Calculated properties

r²SCAN+SOC predicts that ScPdSi (001) [Pnma] (d_slab = 14.9 Å) has a surface energy σ of 1.89 J/m².

r²SCAN+SOC gives a cadmium substitutional on aluminum (next to 8 Al, 2 Nb, 1 Ta and 1 W) in TaNbWAl9 [Fmm2] (sublattice concentration 1/27) a substitutional energy of 0.91 eV.

r²SCAN gives a neutral Pd-on-Ti antisite (6-fold site) in Ti10PdSb5 [C2] (32-atom cell) a DOS near E_F (about ±0.4 eV) of 0.908 states/eV per atom.

LDA predicts that γ′-GaSe has a volume per atom of 23.6 Å3/atom. Measurements on GaSe (P63/mmc) find a volume of 24.13 Å³/atom (diffraction).